First-principles data

TlSbO<sub>4</sub> (Cmmm) | SOGGA | volume: 13.2 Å³/atom
Ag<sub>2</sub>CdGeTe<sub>3</sub>S (P1) | revPBE0 | calculated band gap: 1.74 eV
La<sub>2</sub>AgF<sub>8</sub> (010) (C2/m), 16.9 Å thick | HSE06 hybrid DFT | calculated band gap: 0.00 eV
FrCuF<sub>3</sub> (100) (I4/mcm), 9.9 Å thick | r2SCAN meta-GGA (remark: doubtful) | work function: 5.81 eV
SrCa<sub>2</sub>Ir (001) (Cmcm), 9.2 Å thick | PET-MAD-S 1.6 (machine-learned potential) | surface energy: 0.54 J/m2
MgBiS<sub>2</sub>Br (C2/m) | DFT (PBEsol) | lowest optical phonon at the zone centre (negative if imaginary): 39.41 cm⁻¹
CaNiSb<sub>2</sub> (100) (P4/nmm), 4.3 Å thick | r2SCAN meta-GGA | mean distance to the nearest neighbour: 2.663 Å | distance between the film's outermost nuclei: 3.314 Å | shortest distance between two atoms: 2.469 Å
Hf<sub>2</sub>ZrIrAu<sub>2</sub>Al<sub>3</sub> (Amm2) | r2SCAN meta-GGA | lattice constant a: 4.114 Å | lattice constant b: 11.68 Å | lattice constant c: 6.700 Å
TaMo<sub>11</sub>Ir<sub>4</sub> (Immm), two dopants in close proximity | r2SCAN meta-GGA | shortest distance between the two Ta atoms: 2.580 Å
SrCu<sub>3</sub>Ge<sub>2</sub> (110) (C2/m), 7.8 Å thick | PET-OMAD-S (machine-learned potential) | surface energy: 1.08 J/m2
NbVSb4 (Cm), Ti substituting for Nb, 1 in 6 | AM05 (remark: doubtful: it includes the strain energy of another functional's geometry) | substitution energy: -0.28 eV
cesium hexafluorobromate (CsBrF<sub>6</sub>) (R-3m) | r2SCAN meta-GGA | volume: 18.4 Å³/atom; vs experiment: CsBrF6 (R-3): volume 17.48 Å³/atom (diffraction)
SnSi2 (P2/m) | r2SCAN+rVV10 | calculated gap between filled and empty levels: 0.131 eV
TiSnSe<sub>2</sub>Te<sub>2</sub> (P2/m), neutral Sn self-interstitial (Sn<sub>i</sub>), cell size N<sub>atoms</sub> = 24 | HSE06+D3(BJ) | density of states within about 0.4 eV of the Fermi level: 0.235 states/eV per atom
LaCr4Cu3O12 (Im-3) | DFT (PBEsol) | density of states within about 0.4 eV of the Fermi level: 0.433 states/eV per atom | spin polarisation near the Fermi level: 66.11 % | largest spin moment on one atom: 1.760 μB; vs experiment: ordered moment 1.6 μB (for Cr, 5 K, neutron powder diffraction)
LuIrAl (P-62m), (10-10) surface, 17.9 Å film | PET-OMat-S (machine-learned potential) | surface energy: 1.41 J/m2
HgAl<sub>2</sub>SeTe<sub>3</sub> (P1), neutral Al vacancy (V<sub>Al</sub>) (site 1 of 2), cell size N<sub>atoms</sub> = 35 | revTPSS | net spin moment of the cell: 1 μB | largest spin moment on one atom: 0.291 μB
In<sub>2</sub>AlBSb<sub>4</sub> (010) (Cm), 6.4 Å thick | DFT (PBEsol) | work function: 4.79 eV
Pd<sub>4</sub>Au<sub>3</sub>Al (Fmmm) | r2SCAN meta-GGA | volume: 15.7 Å³/atom
CoNiCu<sub>2</sub> (11-20) (R3m), 5.0 Å thick | r2SCAN meta-GGA | work function: 4.36 eV
HZn<sub>2</sub>BO<sub>4</sub> (P2<sub>1</sub>) | r2SCAN+D4 (remark: doubtful: it includes the strain energy of another functional's geometry) | formation energy: -1.85 eV/atom; vs experiment: formation enthalpy -3030 kJ/mol for Zn4B2H2O8 (powder, solution calorimetry in hydrochloric acid)
Ti2Ta (P6/mmm), (10-11) surface, 4.5 Å film | DFT (PBEsol) | calculated band gap: 0.00 eV
Mg<sub>2</sub>HgZn<sub>2</sub>Se<sub>5</sub> (100) (I-4m2), 6.2 Å thick | SOGGA | ionization energy: 5.35 eV
Ti<sub>2</sub>WNi (110) (P4/mmm), 4.4 Å thick | DFT-LDA | calculated band gap: 0.00 eV
CdGdPd2 (Fm-3m) | DFT (PBEsol) | density: 10.61 g/cm³ | mean distance to the nearest neighbour: 2.906 Å | mean distance from Gd to its 14 nearest neighbours: 3.098 Å
Sr3Pt4Zn4 (I-42m), neutral Sr vacancy, 33-atom cell, from the pure elements | DFT (PBEsol) (remark: doubtful) | formation energy: 3.54 eV
NbW<sub>3</sub>Mo<sub>2</sub> (P4/mmm), neutral W vacancy (V<sub>W</sub>) (next to 4 Mo and 4 W), cell size N<sub>atoms</sub> = 24 | DFT (PBEsol) | density of states within about 0.4 eV of the Fermi level: 0.659 states/eV per atom
Ca<sub>2</sub>Mg<sub>3</sub>Ga (R-3m), neutral Mg vacancy (V<sub>Mg</sub>), cell size N<sub>atoms</sub> = 24 | HISS | density of states within about 0.4 eV of the Fermi level: 0.491 states/eV per atom
NbMoSSe<sub>3</sub> (Pmm2) | MS0 | density of states within about 0.4 eV of the Fermi level: 0.445 states/eV per atom
Si<sub>4</sub>C<sub>3</sub>Sn (Cm) | GFN1-xTB (tight binding) | calculated band gap: 0.00 eV
PtNi<sub>2</sub>CuAl<sub>4</sub> (110) (P4mm), 10.3 Å thick | r2SCAN+rVV10 | work function: 4.85 eV
PbSnTe<sub>2</sub> (R-3m) | DFT-LDA (remark: doubtful: it includes the strain energy of another functional's geometry) | formation energy: -0.31 eV/atom